Computed values

Within DFT-r2SCAN, Au5 Si1 (Cm, monoclinic) is found to have a ħω_p of 5.23 eV, a root-mean-square Fermi velocity of 8.58 ×10⁵ m/s, a ρ0λ product of 16.3 ×10⁻¹⁶ Ω m², a plasma frequency along the direction where it is lowest of 4.91 eV, a largest principal value of ωp of 5.62 eV and a ρ0λ along the best axis of 13.4 ×10⁻¹⁶ Ω m².

Au1 In4 Ir1 (P4/mmm, tetragonal) was studied in DFT-r2SCAN, where its bulk modulus B0 equals 96 GPa.

Within DFT-r2SCAN, Ni6 Sc1 Si4 (P-6m2, hexagonal) is found to have a main component Vzz of the EFG tensor at Sc of -2.26 ×10²¹ V/m², a Sc-site field-gradient asymmetry parameter of 0.00, a size of the Sc NMR quadrupolar coupling CQ of 12.0 MHz and a position of the highest-frequency peak in the scandium NQR spectrum of 2.58 MHz.

The 119Sn Mössbauer spectrum of NaBaAgSnSe4 (I-4) was studied in r2SCAN+rVV10, where its isomer shift (IS) at the Sn site relative to CaSnO₃ or SnO₂ equals 1.56 mm/s, its tin quadrupole splitting Δ equals -0.16 mm/s, its main component Vzz of the EFG tensor at Sn equals 1.90 ×10²¹ V/m² and its Sn-site field-gradient asymmetry parameter equals 0.00.

YbCmV₂O₈ (I-4m2, tetragonal) was studied in DFT-r2SCAN, where its magnetic moment at the Yb site equals -0.93 Bohr magnetons and its local magnetic moment on Cm equals 6.37 Bohr magnetons.

Cu1 Ga2 Rh1 (Cmme, orthorhombic) was studied in DFT-r2SCAN, where its shortest Rh–Ga distance equals 2.53 Å, its minimum Cu–Cu interatomic distance equals 2.55 Å and its minimum Ga–Ga interatomic distance equals 2.55 Å.

orthorhombic CsMgH₃ was studied in DFT-r2SCAN, where its E(VB) − E(VB−1) equals 0.09 eV.

Lu2Si2O7 (P21/c) was studied in DFT-r2SCAN, where its modulus of rigidity (G) equals 74.0 GPa, its Young's modulus of elasticity equals 191 GPa, its Poisson ratio (ν) equals 0.29, its theoretical density equals 6.30 g/cc, its bulk modulus −V(∂P/∂V) equals 152 GPa and its A^U equals 0.89. Experimentally, Lu2Si2O7 (C2/m) has a Young's modulus of 178 GPa. Experimentally, Lu2Si2O7 (thortveitite type, monoclinic, C2/m) has a density of 6.23 g/cm³.

Within DFT-r2SCAN, Ni2PdSe4 (Fd-3m) is found to have a g(EF) of 0.45 per eV per atom.

Within r2SCAN+rVV10, Cl2 Cs1 K2 O1 Rb1 (I4mm, tetragonal) is found to have an electron density-of-states effective mass of 0.46 m_e, a 300 K effective density of conduction-band states NC of 7.9e+18 cm^-3, an energy difference between the first and second conduction bands of 0.93 eV, a hole effective mass of 1.9 m_e, a mdh* of 6.1 m_e and a valence band effective density of states Nv at 300 K of 3.8e+20 cm^-3.

F4 Fr2 O2 Ru1 (C2/m, monoclinic) was studied in DFT-r2SCAN, where its average Fr Bader charge equals 0.95 e, its average Ru Bader charge equals 2.39 e, its average O Bader charge equals -0.74 e and its average F Bader charge equals -0.70 e.

Co1 La4 Pt1 (C2/c, monoclinic) was studied in DFT-r2SCAN, where its V/N equals 30 Å³/atom.

Cl8 Fe2 Pd1 Tl1 (C2/m, monoclinic) was studied in r2SCAN+U+rVV10, where its effective electron mass in the b direction equals 3.0 m_e and its a-axis electron effective mass equals 17 m_e.

Within DFT-r2SCAN, Ru1 Sc3 Te2 Zr3 (P-62m, hexagonal) is found to have a DOS(EF) (with SOC) of 0.45 per eV per atom.

Co1 Pt6 Zn1 (P4/mmm, tetragonal) was studied in DFT-r2SCAN, where its size of the Zn NMR quadrupolar coupling CQ equals 0.975 MHz and its position of the highest-frequency peak in the zinc NQR spectrum equals 0.293 MHz.

Al3 C3 Mo4 Ti2 (C2/c, monoclinic) was studied in DFT-r2SCAN, where its g(EF) equals 0.43 per eV per atom.

B2 Fe5 V3 (P4/mbm, tetragonal) was studied in DFT-r2SCAN, where its magnetic moment at the B site equals -0.03 Bohr magnetons.

Within DFT-HSE06, ordered Hf₀.₇₅Zr₀.₂₅Se₂ (R-3m, rhombohedral) is found to have a calculated smallest direct gap of 0.97 eV, a calculated SOC-corrected band gap of 0.77 eV and a calculated direct gap Eg,dir with spin-orbit coupling included of 0.77 eV.

Au1 Ba1 Ga1 Pd1 Sn1 (P4/nmm, tetragonal) was studied in DFT-r2SCAN, where its DOS(EF) (with SOC) equals 0.50 per eV per atom.

Al2 C1 Cr1 Ta3 (Fd-3m, cubic) was studied in DFT-r2SCAN, where its saturation magnetic polarisation Js equals 0.22 T and its spin polarization P at the Fermi energy equals -10 %.

K₂Zr(C₂O₄)₃·2H₂O (C2/c, monoclinic) was studied in r2SCAN+rVV10, where its electron density-of-states effective mass equals 6.9 m_e, its 300 K effective density of conduction-band states NC equals 4.5e+20 cm^-3, its energy difference between the first and second conduction bands equals 0.29 eV, its hole effective mass equals 45 m_e, its mdh* equals 18 m_e and its valence band effective density of states Nv at 300 K equals 1.9e+21 cm^-3.

Ac3 Ca1 Mn4 O12 (Amm2, orthorhombic) was studied in r2SCAN+U, where its net spin moment equals 0.8 μ_B/atom.

Al1 Cu1 Gd1 (P-62m, hexagonal) was studied in DFT-r2SCAN, where its average Gd Bader charge equals 1.35 e, its average Cu Bader charge equals -1.57 e and its average Al Bader charge equals 0.22 e.

Within DFT-HSE06, C5H12AlN (P21/c) is found to have a calculated band gap of 6.3 eV.